We ran DD-RSH-CAM with spin-orbit coupling on SrTa2Si4O14 in Cm and found that its theoretical VBM–CBM gap is 7.65 eV. When the (001) surface plane of titanium technetium oxide (Ti3TcO) in P4/nmm is calculated with PBEsol, the surface energy γ is 0.86 J/m2. We ran r2SCAN on the (21-30) surface of PdTl in P63/mmc and found that its WF is 4.03 eV. We ran r2SCAN on gadolinium scandium oxide (Gd5Sc3O12) in P1 (remark: without LO-TO splitting) and found that its top zone-centre optical mode is 631 1/cm. We ran r2SCAN on titanium molybdenum carbide (TiMoC2) in C2/m and found that its bulk modulus B_0 is 288 GPa. When SbS2 in Fd-3m is calculated with r²SCAN+rVV10, the bulk modulus B_0 is 42 GPa. We ran HSE06 on GaSbHBr in P3m1 and found that its theoretical direct gap E_g^dir is 1.44 eV and its theoretical E_g (with SOC) is 1.21 eV. When GaBeBO4 in I-4 (temperature: 300, mass of: Ga, mass: 12.0) is calculated with Boltzmann equation in r²SCAN, with Ga's mass set to 12, the orientation-averaged phonon thermal conductivity at 300 K from the Boltzmann transport equation using r²SCAN and a modified mass for one element is 83.09 W/(m·K), the largest eigenvalue of κ_lat (r2SCAN, phonon BTE, T = 300 K, one element's mass altered) is 83.70 W/(m·K), the lattice thermal conductivity along the least conductive direction at 300 K (BTE, r2SCAN, one element's atomic mass modified) is 81.86 W/(m·K), the lattice thermal conductivity anisotropy κ_max/κ_min at 300 K with one element's mass changed (BTE, r2SCAN) is 1.02, the mean phonon thermal conductivity of the isotopically pure crystal at 300 K from the Boltzmann transport equation in r2SCAN, with the mass of one element altered is 84.01 W/(m·K) and the mean fractional linewidth ⟨Γ/ω⟩ at T = 300 K from the phonon BTE (r2SCAN, one element assigned a different mass) is 0.42 %. When Be2(NH3)B2N2F4 in R3 is calculated with r²SCAN+rVV10, the enthalpy of formation is -2.02 eV per atom. We ran r2SCAN on the (10-12) surface plane of Ga4Mn12Ba4K3As16 in P-3m1 and found that its surface energy γ is 0.86 J/m2. We ran AMSET without the carriers' screening of phonons (r²SCAN's bands fitted to HSE06's, with spin-orbit coupling) on ordered Hg0.5Zn0.5Te in I-42d (temperature: 600, bands: hse06, carriers: holes, doping: 19) and found that its Seebeck coefficient calculated with AMSET at 600 K and a hole concentration of 10¹⁹ cm⁻³ is 356 μV/K, its AMSET power factor S²σ at optimal hole doping at 600 K is 12.3 μW/(cm K²), its p-type PF_max (AMSET, best axis, 600 K) is 12.4 μW/(cm K²), its p-type power factor anisotropy at 600 K (AMSET, best-axis peak over worst-axis value at the same doping) is 1.0 and its ZT_max (p-type, T = 600 K, κ_ph assumed) is 0.50. We ran Boltzmann equation in the hybrid HSE06+D3 on CrVO4H2 in C2/m (temperature: 300) (remark: without scattering by spins) and found that its direction-averaged lattice thermal conductivity κ_lat at 300 K from the HSE06 phonon BTE is 67.03 W/(m·K), its phonon thermal conductivity κ_ph in the direction where it is lowest, from the Boltzmann equation with HSE06 at 300 K is 34.85 W/(m·K) and its κ_L,max/κ_L,min at 300 K (HSE06, BTE) is 2.49. We ran r²SCAN+rVV10 on intermetallic Zr3Ag in Fm-3m and found that its volume per atom is 20.9 Å³ per atom. Experimentally, Zr3Ag (P4/mmm) has a volume of 20.78 Å³/atom (diffraction). When Sn2As5 in C2/m is calculated with r2SCAN, the volume per atom is 27.4 Å³ per atom. When YWB4 in Pbam is calculated with HSE06, the theoretical direct gap E_g^dir is 0.55 eV. When indium aluminum titanium selenide (In3AlTi2Se10) in Cm is calculated with r²SCAN+rVV10, the magnetic moment is 0.00 μ_B/atom. We ran r²SCAN+rVV10 on strontium scandium sulfide (SrSc2S4) in Pnma and found that its theoretical Kane energy at the minimum direct band gap is 0.00 eV. When magnesium vanadium oxide (MgV2O3) in P-3m1 is calculated with r²SCAN+U, the D_calc is 4.92 g/cm^3 and the energy above the convex hull of competing phases is 5 meV atom⁻¹. We ran strained cells' stresses (r²SCAN) on ZB GaAs (temperature: 300, bands: hse06, carriers: electrons, doping: 18) and found that its longitudinal modulus M passed to AMSET is 136 GPa. When the (10-10) surface plane of intermetallic MnZn3 in P6_3/mmc is calculated with r2SCAN, the WF is 4.39 eV. We ran HSE06 on B3O3N in R32 and found that its volume per atom is 21.9 Å³ per atom. We ran r2SCAN on the (100) surface plane of iron cobalt silicide (FeCoSi2) in P2_1 and found that its WF is 4.63 eV. We ran r2SCAN on the (101) surface plane of gadolinium rhenium manganese boride (Gd2ReMnB4) in P2_1/m and found that its surface energy γ is 1.45 J/m2. We ran r²SCAN, Reuss's bound at 300 K on Cu3Au-type SnNi3 and found that its B_R (300 K, r2SCAN) is 176.7 GPa. We ran r2SCAN on the (110) surface plane of titanium iron silicide (Ti7Fe17Si8) in Fm-3m and found that its surface energy γ is 2.61 J/m2. We ran HSE06 on zirconium titanium tin oxide (Zr3TiSn4O12) in R3m and found that its magnetic moment is 0.00 μ_B/atom. When GaAlBi2 in I-42d is calculated with r²SCAN, with independent particles, the k_film(193 nm) is 2.11 and the optical constant n of the film at a wavelength of 193 nm is 0.74. We ran r2SCAN on PbGe2As2 in R-3m and found that its spin polarization P of the electric current (P < 0 for minority spin) is 0.00 %, its smallest principal value of the plasma frequency tensor is 5.07 eV, its maximum plasma frequency over all directions is 6.38 eV, its product of bulk resistivity and electron mean free path is 17.2 10⁻¹⁶ Ω m², its minimum ρλ over the transport axes is 14.2 10⁻¹⁶ Ω m² and its product of bulk resistivity and mean free path along the least favourable axis is 19.2 10⁻¹⁶ Ω m². When SbP in Fm-3m is calculated with r²SCAN, from the Fermi surface, the mean plasma frequency is 5.69 eV. When molybdenum ruthenium boride (MoRuB4) in P-6m2 is calculated with r2SCAN, the magnetic moment is 0.00 μ_B/atom. When the (110) surface plane of WYBaRbO6 in F-43m is calculated with r2SCAN, the surface energy γ is 1.21 J/m2. When magnesium tantalum nitride (MgTa3N4) in P6_3/mmc is calculated with r2SCAN, the spin polarization P of the electric current (P < 0 for minority spin) is 0.00 %, the smallest principal value of the plasma frequency tensor is 2.05 eV, the maximum plasma frequency over all directions is 3.56 eV, the product of bulk resistivity and electron mean free path is 17.1 10⁻¹⁶ Ω m², the minimum ρλ over the transport axes is 13.6 10⁻¹⁶ Ω m² and the product of bulk resistivity and mean free path along the least favourable axis is 34.9 10⁻¹⁶ Ω m².